DFT results

When RbO3I (space group R3m) is calculated with MACE-MPA-0 (machine-learned potential), the mean atomic volume is 20.1 Å^3/atom. In the lab, RbO3I (Pm-3m) shows a volume of 18.47 Å³/atom (diffraction). When Al$_2$NP (space group P$\bar{4}$m2) is calculated with PBEsol, the mean atomic volume is 14.8 Å^3/atom.